compound	space group	system	lab value	functional	remark	result
orthorhombic Ca2Sn(001) slab	-	14.4 Å thick film	-	PBE	-	electron work function 3.2 eV
NbN	No. 38	neutral niobium vacancy defect (Vac_{Nb}), biaxially strained by -0.75% in the (11-20) plane, supercell of 32 atoms, niobium-rich	-	PBE	-	formation energy E_f 3.2 eV
SrNbO3	No. 12	phosphorus-for-oxygen substitution (P_{O}) (4-fold site), sublattice concentration 1/18	-	LDA	-	cell parameter a 7.952 Å; lattice constant b 8.307 Å; unit cell dimension c 3.978 Å; mean dopant–neighbour distance over the 2 closest atoms 2.258 Å; change in average atomic volume 4.621 %
BiSbSeTe2	P21/m	sheet, 1 layer	-	r2SCAN+rVV10	-	effective mass of electrons 0.11 m_0
vacancy-ordered double perovskite Rb2TeCl6	-	-	volume 29.66 Å³/atom (diffraction)	LDA	-	volume 27 Å³/atom
KNaLa2Ti4O12	No. 44	-	-	SCAN	doubtful: it includes the strain energy of another functional's geometry	ΔE_mix vs. Amm2 KLaTi2O6 and Amm2 NaLaTi2O6 0.635 meV atom⁻¹
Li4NH	No. 88	-	volume 9.79 Å³/atom (293 K, diffraction)	RPBE	-	volume 10 Å³/atom
TaMoSe4	No. 187	neutral selenium vacancy defect (Vac_{Se}) (next to 3 Ta), supercell of 24 atoms	-	r2SCAN+D3(BJ)	-	mean outward NN displacement Δr around the defect -0.121 Å; maximum change in position of a host atom 0.155 Å
ScAlN2	P-6m2	(11-20) surface, 3.5 Å film	-	HSE06	-	theoretical E_g^dir 2.176 eV
SrAu5	No. 191	neutral gold vacancy defect (Vac_{Au}) (8-fold site), 36-atom cell, Au-rich growth conditions	-	PBEsol	-	formation energy E_f 0.9 eV
Fe7Co4Ni3	No. 123	manganese-for-iron substitution (Mn_{Fe}) (site 1 of 4), 7.14% Mn substitution	-	PBE	-	cell parameter a 2.747 Å; unit cell dimension c 21.53 Å; mean dopant–neighbour distance over the 12 closest atoms 2.574 Å; change in average atomic volume 0.762 %
In5GaSe5S	No. 8	2D slab, 1-layer	-	PBE+D3(BJ)	-	effective mass of electrons 0.19 m_0
CoTe2	P-3m1	-	CoTe2 (Pnnm): formation enthalpy -0.282 eV/atom (measured at 603-723 K, corrected to 298 K with estimated heat capacity change, emf cell)	rev-vdW-DF2	-	E_f -0.2 eV atom⁻¹
cubic SrZrO3	-	-	-	PBE0+D3(BJ)	-	theoretical VBM–CBM gap 5.6 eV
Sc3AlIn2N6	C2/m	-	-	MACE-MPA-0 (machine-learned potential)	-	G_H 114.8 GPa; E_Hill 285.4 GPa; highest Gamma-point phonon wavenumber of the calculated cell 593.1 1/cm; ΔE_mix vs. C2/m ScInN2 and C2/m ScAlN2 21.23 meV atom⁻¹; polycrystalline Poisson's ratio ν (Hill average) 0.243; isotropic aggregate V_P 7.671 km s⁻¹
ordered InP0.8As0.2	No. 8	neutral phosphorus vacancy defect (Vac_{P}) (site 2 of 4), supercell of 30 atoms	-	PBEsol	doubtful	total magnetization of the cell 0.003 μB; maximum local spin moment 0.000 μB
GaP	-	-	volume 20.24 Å³/atom (diffraction)	LDA	-	volume 20 Å³/atom
NbW2S5Se	No. 8	-	-	PET-OMAD-S (machine-learned potential)	doubtful: it includes the strain energy of another functional's geometry	E_f -1.0 eV atom⁻¹
La2SSe2	No. 187	-	-	PBE	-	m_h* (harmonic average over directions) 0.443 m_0; G_H 10.48 GPa; E_Hill 29.28 GPa; elastic stiffness c11 72.46 GPa; elastic stiffness c12 62.38 GPa
brucite MgH2O2	-	2D slab, number of layers: 5	-	HSE06@PBE	-	CBM depth below vacuum 0.8 eV
TaW2MoSe8	No. 25	neutral interstitial tantalum (Ta_{i}), relative to the pure elements, supercell of 24 atoms	-	PET-MAD-S 1.6 (machine-learned potential)	doubtful: it includes the strain energy of another functional's geometry	formation energy E_f 3.5 eV
ordered W0.5Mo0.5S2	No. 12	2D slab, 1-layer	bulk W0.5Mo0.5S2 (alloy, P63/mmc): smallest direct gap 1.92 eV (80 K, reflectance)	PBE	-	theoretical E_g^dir 1.780 eV
InGaSSe	No. 187	phosphorus-for-sulfur substitution (P_{S}), sublattice concentration 1/8	-	PBE+D3(BJ)	doubtful: the moment doesn't fit the electron count, so bands are partly filled on this k-mesh	total magnetization of the cell 0.556 μB; maximum local spin moment 0.065 μB
LaB6(111) slab	No. 221	11.9 Å thick film	work function 2.9 eV (single crystal, (111) face, thermionic and retarding methods)	PBEsol	-	electron work function 4.1 eV
sulvanite-type Cu3TaS4	-	antimony-for-sulfur substitution (Sb_{S}), sublattice concentration 1/16	-	revTPSS	doubtful: it includes the strain energy of another functional's geometry	energy of substitution 2.4 eV
TaNbRu3Co3	No. 99	-	-	r²SCAN	-	cell parameter a 3.756 Å; unit cell dimension c 7.478 Å; ρ_calc 11.87 g/cc; average nearest-neighbor distance ⟨d_NN⟩ 2.594 Å; average nearest-neighbor distance around Nb (CN = 12) 2.678 Å
In3Ga2AlSb6	No. 156	-	-	r²SCAN	-	cell parameter a 4.494 Å; unit cell dimension c 22.07 Å
ordered Cd0.6Hg0.4Te	No. 160	-	-	PBE	-	E_f -0.3 eV atom⁻¹
Hf4CN3	No. 221	-	-	LDA	-	E_f -2.0 eV atom⁻¹
ZnP2	-	(001) surface slab, ca. 14 Å thick	-	revTPSS	-	theoretical VBM–CBM gap 1.6 eV
TiGeO4(010) slab	No. 65	9.6 Å thick film	-	r2SCAN+rVV10	-	ionization potential (IP) 7.8 eV
SnSSe	No. 186	arsenic-for-selenium substitution (As_{Se}), ε_biaxial = +0.75%, strain plane (0001) in the ordered-cell basis, doping level 1/8	-	PBE+D3(BJ)	-	cell parameter a 3.779 Å; unit cell dimension c 11.87 Å; mean dopant–neighbour distance over the 3 closest atoms 2.756 Å; change in average atomic volume 0.241 %